Task: estimate the G0W0@r2SCAN result for K2ZnTe2 (space group Ibam) (gap: G0W0, wavelength: 589, thickness: 500).
Answer: theoretical E$_{g}$ (G0W0, target gap for shifting the spectrum) 3.61 eV
Experiment gives it a band gap of 3.0 eV (powder, optical).

Task: estimate the r2SCAN+rVV10 result for Zn$_{5}$TeSe$_{4}$ (space group I$\bar{4}$m2) (remark: the crystal is unstable).
Answer: energy cost of selenium loss to the elemental solid 1.61 eV per Se atom

Q: What does r2SCAN give for the CdAlSbTe(11$\bar{2}$0) surface (space group R3m)?
A: The specific surface energy is 0.41 J m⁻².

Q: What does r2SCAN+rVV10 give for AgCdGaTe$_{3}$ (space group I$\bar{4}$2d)?
A: The formation energy is -0.36 eV per atom.

Task: estimate the r2SCAN result for Tm2Pd2In (space group P4/mbm).
Answer: atomic volume 21.1 Å³ per atom

Task: estimate the r2SCAN result for perovskite MnTiO$_{3}$.
Answer: bulk elastic modulus 206 GPa
In experiments on it, the bulk modulus is 227 GPa (perovskite (MnTiO3-III), single crystal, high-pressure phase, extrapolated to zero pressure, diamond-anvil single-crystal XRD).

Task: estimate the the RPA on a reaction (on r2SCAN's orbitals) result for Mn$_{2}$Rh (space group Cmcm).
Answer: reaction energy for release of solid Mn (RPA) 0.26 eV per Mn atom

Task: estimate the HSE06 fit to orders result for Li$_{8}$Mn$_{5}$O$_{10}$ (space group P1) (transition: Néel).
Answer: molecular-field Néel point (HSE06 fit to ordered spin states) 146 K, Curie-Weiss temperature from HSE06 energy mapping -136 K, width of the magnon spectrum from mapping HSE06 energies of magnetic orders onto a spin model 20 meV and spin-wave velocity (HSE06, total-energy mapping) 2.9 km/s

Task: estimate the r2SCAN result for Ca$_{2}$LaPt$_{2}$ (space group P2$_{1}$/m).
Answer: bulk elastic modulus 54 GPa

Task: estimate the r2SCAN result for Th$_{2}$GeN$_{2}$ (space group I4/mmm).
Answer: bulk elastic modulus 64 GPa

Q: What does diffusion Monte Carlo on cohesion (with LDA's fixed nodes) give for InSiS3 (space group P-31m)?
A: The cohesive energy E$_{coh}$ from diffusion quantum Monte Carlo is 3.94 eV per atom.

Q: What does r2SCAN+rVV10 give for Bi$_{3}$Sb$_{2}$Te$_{2}$ (space group C2/m)?
A: The formation energy is -0.04 eV per atom.

Q: What does AFQMC on cohesion (with the RPA's size correction) give for zincblende AlP (space group F$\bar{4}$3m)?
A: The AFQMC cohesive energy is 4.32 eV per atom and the proportion of the cohesion energy arising from correlation effects is 38 %.
Experimentally, AlP (F-43m) has a cohesive energy of 4.26 eV per atom.

Q: What does HSE06 give for CaBi2O4 (space group C2/m)?
A: The theoretical smallest direct gap is 3.18 eV and the theoretical SOC-corrected band gap is 2.81 eV.

Q: What does r2SCAN give for ZrFe$_{6}$Sn$_{6}$ (space group P6/mmm)?
A: The formation energy is -0.04 eV per atom.

Q: What does r2SCAN give for Ca$_{2}$H$_{3}$Cl (space group P$\bar{3}$m1)?
A: The bulk elastic modulus is 48 GPa.

Task: estimate the r2SCAN+rVV10 result for the Al$_{2}$VO$_{5}$(001) surface (space group Cmcm).
Answer: WF 5.69 eV

Q: What does G0W0@r2SCAN give for hexagonal Li$_{2}$O$_{2}$ (start: r²SCAN)?
A: The minimum direct band gap E$_{g}$ (G0W0 on r2SCAN) is 6.15 eV and the difference between the direct and fundamental band gaps (G0W0 from r2SCAN) is 0.00 eV.
Experiment gives Li2O2 (P63/mmc) an optical gap of 3.0 eV (powder, 295 K, UV/Vis diffuse reflectance).

Task: estimate the r2SCAN result for SrCa$_{4}$O$_{5}$ (space group C2/m).
Answer: ρ 3.77 g cm⁻³, E$_{hull}$ (compound itself excluded from the hull) 20 meV per atom and cohesive energy per atom 5.58 eV per atom

Task: estimate the r2SCAN+U result for Li5Ni2Fe5O12 (space group C2).
Answer: formation energy -1.81 eV per atom

Q: What does HSEsol give for Li$_{2}$SrP$_{2}$ (space group I4/mmm)?
A: The theoretical smallest direct gap is 1.23 eV, the theoretical SOC-corrected band gap is 0.54 eV, the ρ is 3.03 g cm⁻³ and the E$_{hull}$ (compound itself excluded from the hull) is -16 meV per atom.

Task: estimate the r2SCAN+rVV10 result for ThSiTe (space group I4/mmm).
Answer: net spin moment 0.00 μ_B/atom

Task: estimate the SCAN result for MgAl$_{2}$O$_{4}$ spinel.
Answer: atomic volume 9.4 Å³ per atom
Measurements on it find a volume of 9.87 Å³/atom (diffraction).

Task: estimate the r2SCAN result for the (103) surface of LaTi2Ir2 (space group I4/mmm).
Answer: specific surface energy 1.66 J m⁻²